[r2SCAN] Al3Au3SSe5 [No. 8]: volume = 22.3 Å³/atom
[PBEsol] Al2Ti [No. 59]: volume = 16.3 Å³/atom; vs measured: Al2Ti (Cmmm): volume 16.09 Å³/atom (diffraction)